Calculated properties

rhombohedral TiBi2CaO6 (R3, #146), at 16 gigapascals by DFT-HSE06 → relative volume variation -13.34 %
α-lead(IV) oxide, at 8 gigapascals by DFT-r2SCAN → longest O bond length in the first coordination shell 2.232 Å, relative volume variation -6.448 %
CuAu-I-type RhMn, constrained to the VRh lattice by BEEF-vdW → magnetization M 1.70 Bohr magnetons per atom
Li2MgBr4 (Cmmm), +0.8% uniaxial strain along [010] by SevenNet-0 (machine-learned potential) → strain energy Es 0.090 meV atom⁻¹, uniaxial tensile stress (negative in compression) 0.147 GPa
orthorhombic Al7Co5 (Amm2, #38) by DFT-HSE06 (remark: doubtful: the cells may be in different spin or electronic states, so their differences needn't come from the stated change) → density of electronic states g(E) within roughly 0.4 eV on either side of the Fermi level 0.286 states/eV per atom, spin polarisation near the Fermi level -24.76 %, maximum local spin moment 1.626 μB
monoclinic Al5CsS8 (C2/m, #12) by DFT-r2SCAN → E_f -1.31 eV atom⁻¹
C4H8N2O2Se (P-1) by PBEsol+D3(BJ) → calculated direct band gap 2.493 eV
FeNi2Ga (P4/mmm), at 5 GPa by DFT-HSE06 → density of electronic states g(E) within roughly 0.2 eV on either side of the Fermi level 0.227 states/eV per atom, spin polarisation near the Fermi level 9.90 %, maximum local spin moment 3.175 μB
cubic HgSrBaSi (F-43m, #216) by PET-OMAD-S (machine-learned potential) → E_f -0.42 eV atom⁻¹
Sn2MnTe2F2 (P-4m2) by DFT-PBEsol → maximum local spin moment 3.950 μB
monoclinic Al2GaIn5Sb8 (Cm, #8), under biaxial strain of +2% in the (001) plane by PET-OMat-S (machine-learned potential) → mean atomic volume 27.4 Å^3/atom
trigonal Pt4NbSSe9 (P3m1, #156) by rev-vdW-DF2 → E_f -0.47 eV atom⁻¹
spinel cadmium aluminate, at 4 gigapascals by DFT-HSE06 → unit-cell edge length a 8.329 Å, ρ 5.297 g/cm^3, average nearest-neighbor distance ⟨dNN⟩ 1.952 Å
Pb2Sc2S3Po2 (P-3m1) by rVV10 → ρ 6.809 g/cm^3, average nearest-neighbor distance ⟨dNN⟩ 2.807 Å, unit-cell edge length a 3.820 Å, cell parameter along the c axis 19.66 Å, mean Sc-site bond distance (CN = 6) 2.820 Å
orthorhombic Hg2Ba (Imma, #74) by DFT-PBEsol → density of electronic states g(E) within roughly 0.4 eV on either side of the Fermi level 0.687 states/eV per atom
CsCl-type lead sulphide by PBEsol+D3 → mean atomic volume 22.4 Å^3/atom [measured: PbS (Fm-3m): volume 26.06 Å³/atom (250 K, diffraction)]
Hf2TiNiSi4 (Pmm2) by PET-OMat-S (machine-learned potential) → mean atomic volume 15.6 Å^3/atom
rhombohedral Hf3VSc3N8 (R-3m, #166) by MACE-MPA-0 (machine-learned potential) → bulk modulus B0 213 GPa
tetragonal TiAg4Te4 (I-42m, #121) by PET-OMat-S (machine-learned potential) → E_f -0.29 eV atom⁻¹
monoclinic In4Ag2Au (C2/m, #12) by DFT-PBEsol → ρ 9.484 g/cm^3, average nearest-neighbor distance ⟨dNN⟩ 2.796 Å, unit-cell edge length a 13.04 Å, cell length b 4.375 Å, cell parameter along the c axis 5.644 Å, angle β between the conventional lattice vectors a and c 108.5 deg
cubic SnTiBa2O6 (Fm-3m, #225) by DFT-PBEsol → calculated energy band gap 3.02 eV
orthorhombic Cu4CdCaO6 (Pmm2, #25) by DFT (LDA) → density of electronic states g(E) within roughly 0.4 eV on either side of the Fermi level 0.293 states/eV per atom
monoclinic ZrHf2GeO8 (C2/m, #12) by DFT-HSE06 (remark: doubtful: it includes the strain energy of another functional's geometry) → E_f -3.15 eV atom⁻¹
cubic Ga4Mn (Im-3m, #229), +3% [110]/[001] shear strain by HISS (remark: not the ground state) → magnetization M 0.49 Bohr magnetons per atom
orthorhombic GaCdTiMg (Pmmm, #47) by DFT-r2SCAN → mean atomic volume 17.7 Å^3/atom
MnSnS3 (P21/m), spins alternating (010) planes by DFT-HSE06 → magnetization M 0.00 Bohr magnetons per atom
La2AgAuSn4 (Amm2) by DFT-r2SCAN → E_f -0.54 eV atom⁻¹
rhombohedral PbB2ZrO6 (R-3, #148) by DFT (LDA) → directionally averaged hole effective mass (harmonic mean) 2.173 m0
tetragonal In2Mn2LaB (P4/mmm, #123) by DFT-r2SCAN → E_f -0.28 eV atom⁻¹
In6N2P3As (P3m1) by DFT-r2SCAN → mean atomic volume 22.6 Å^3/atom
rhombohedral CoRhTiGe (R3m, #160) by DFT-r2SCAN (remark: doubtful: it includes the strain energy of another functional's geometry) → E_f -0.64 eV atom⁻¹
tetragonal zircon BiVO4 (I41/amd), -0.8% biaxial strain in the (100) plane by DFT-r2SCAN → mean atomic volume 14.2 Å^3/atom [measured: unstrained BiVO4 (I41/amd): volume 14.63 Å³/atom (diffraction)]